BiBr3 in C2/m; r²SCAN+D4; volume per atom 36 Å3/atom; vs experimental value: volume = 36.37 Å³/atom (diffraction)